tetragonal Cr5B3 (I4/mcm), +1.5% biaxial (001) strain at constant perpendicular cell length by HISS → calculated band gap 0.00 eV; vs expt.: unstrained Cr5B3 (I4/mcm): band gap 0 eV (metallic, no gap)
Ba3Tb2O5Cl2 (I4/mmm) by HSE06 → calculated band gap 3.52 eV
monoclinic AlGaTeSSe (Pc), [100]–[010] shear strain: +2.25% by HSE06 → calculated band gap 2.75 eV
trigonal ordered In0.5Al0.5P (P3m1), using the InAlAs2 cell parameters by r²SCAN → calculated band gap 1.44 eV; vs expt.: In0.5Al0.5P (alloy, F-43m): smallest direct gap 2.69 eV (film, 5 K)
BiTeSe3 (P21/m), at 0.5 GPa by HSE06 → calculated band gap 0.00 eV
cubic LiCaH3 (Pm-3m) by LDA (VWN) → calculated band gap 0.93 eV
cubic Fe4Ti3Si (Im-3m) by HSE06 → calculated band gap 0.00 eV
cubic chromium(III) chloride (Pm-3m) by LDA (remark: not the ground state) → calculated band gap 0.00 eV; vs expt.: CrCl3 (phase not stated): band gap 3.0 eV (bulk)
tetragonal Cu2AuGaSe4 (I-42m), +1% equibiaxial strain in (100) by LDA → calculated band gap 0.00 eV
triclinic AgNCO (P-1) by HSE06+D3 → calculated band gap 3.23 eV
orthorhombic ordered Si0.5Ge0.375Sn0.125 (Pmm2), +4.5% biaxial (010) strain at constant perpendicular cell length by B3LYP → calculated band gap 1.09 eV
monoclinic In2PbCl2Br2 (C2/m), -2.4% equibiaxial strain in (001) by HSE06 → calculated band gap 2.32 eV
monoclinic Sr4NbSb3O14 (Cm) by HSE06 → calculated band gap 2.33 eV
tetragonal Mo4IrRhCu2 (P4/mmm) by HSE06 → calculated band gap 0.00 eV
orthorhombic VMnCoPd (Pmmm) by mBEEF (remark: doubtful) → calculated band gap 0.00 eV
YRu4Pb6 (I-42m) by MS-B86bl → calculated band gap 0.00 eV